DFT results

r2SCAN meta-GGA gives RhSi [Pnma] a volume of 14 Å^3/atom. Measurements on RhSi (P21/c) find a volume of 13.04 Å³/atom (diffraction).